First-principles data

[PBEsol] NiRu2W in I4/mmm: lowest optical-branch frequency at the BZ center (negative for an imaginary mode) = 133.7 cm^-1
[PBEsol] LiB in P63/mmc: E_form = -0.14 eV per atom
[v2-sregTM] Hf2GaSi3 in R-3m: mean density of states in a window of roughly ±0.2 eV centred on EF = 0.497 states/eV per atom
[PBEsol] Cu3NbTi2 in P-6m2: (ρλ)_c = 8.422 10⁻¹⁶ Ω m²
[PBEsol] Nb5O12TaZr2 in P1: calculated lowest direct band-gap energy E_dir = 1.140 eV
[optB88-vdW] LuScTe3 in Cmc21 (remark: doubtful): me* = 0.61 m_e
[PBEsol] CoGa3La in I4mm: room-temperature resistivity = 47.7 micro-ohm cm
[PBEsol] Al2O6W in P-31m: bulk modulus K = 256 GPa
[r²SCAN] Au4InSc in Cmmm: E_form = -0.54 eV per atom
[SevenNet-0+D3(BJ) (machine-learned potential)] GaGeK in P63/mmc: elastic stiffness c44 = 6.92 GPa, νH = 0.316, longitudinal acoustic velocity (polycrystalline average) = 3.437 km s⁻¹, transverse elastic wave velocity in the polycrystal = 1.783 km s⁻¹, θD^el = 196.2 K
[PBEsol] O4W2Zn in Fd-3m, biaxially strained by -2.25% in the (111) plane: lowest optical-branch frequency at the BZ center (negative for an imaginary mode) = -369.1 cm^-1
[HSE06] PbS3Sn in C2/m, constrained to the BaSnS3 lattice: lowest optical-branch frequency at the BZ center (negative for an imaginary mode) = -46.43 cm^-1
[PET-MAD-S 1.6 (machine-learned potential)] GeN4SiZn2 in I-4, biaxially strained by -1% in the (001) plane: volume per atom = 10.7 A^3/atom
[r2SCAN+rVV10] CuLiP6Si4 in Cm: E_form = -0.31 eV per atom
[r²SCAN] MoPd2 in I4/mmm, constrained to the TaPd2 lattice: mean density of states in a window of roughly ±0.2 eV centred on EF = 0.918 states/eV per atom, Fermi-surface average of vF = 2.020 10⁵ m/s, direction-averaged Drude plasma frequency = 2.808 eV, ab-plane unscreened plasma frequency = 2.541 eV, ħω_p,c = 3.276 eV, (ρλ)_avg over directions = 18.52 10⁻¹⁶ Ω m²
[HSE06] Co2NbZr2 in Immm, biaxially strained by +2.4% in the (001) plane: mean density of states in a window of roughly ±0.2 eV centred on EF = 0.592 states/eV per atom, ΔE vs. the undeformed cell = 16.27 meV per atom, average in-plane normal stress (+ tensile, − compressive) = 6.484 GPa
[r²SCAN] B19 IrW in Pmma, biaxially strained by +1.6% in the (001) plane (remark: without LO-TO splitting): highest phonon wavenumber at q = 0 (without LO–TO splitting) = 184 cm^-1
[HSE12s] AsGaN3Sb3 in P3m1 (remark: doubtful: the cell is unstable against strain in DFT): elastic stiffness c11 = 45.80 GPa, elastic stiffness c12 = 11.22 GPa, elastic stiffness c13 = 8.83 GPa, elastic stiffness c33 = 11.82 GPa, elastic stiffness c44 = -4.55 GPa
[SevenNet-0 (machine-learned potential)] AlB2-type ScB2 in P6/mmm, -1.5% uniaxial strain along [0001]: volume per atom = 10.0 A^3/atom; vs measured: unstrained ScB2 (P6/mmm): volume = 10.08 Å³/atom (diffraction)
[r²SCAN] SrPt5 in P6/mmm, -1.2% biaxial strain in the (10-10) plane: mean density of states in a window of roughly ±0.2 eV centred on EF = 0.550 states/eV per atom, ΔE vs. the undeformed cell = 5.099 meV per atom, average in-plane normal stress (+ tensile, − compressive) = -3.817 GPa
[r2SCAN+rVV10+SOC] Br4InKTl2 in P2/m, (100)-plane biaxial strain: -2.4%, cell clamped out of plane: calculated lowest direct band-gap energy E_dir = 1.685 eV
[PET-OMat-S (machine-learned potential)] Hf6Al3C2N in C2/m: bulk modulus K = 135 GPa
[r²SCAN] Ni5Pt in P2/m: magnetic moment per atom = 0.72 μB per atom
[TPSS] PbSSe in Ima2 (remark: doubtful: the cell and its end members may not have kept one structure): formation energy referenced to the I4/mcm phases of PbSe2 and PbS2 = 14.54 meV per atom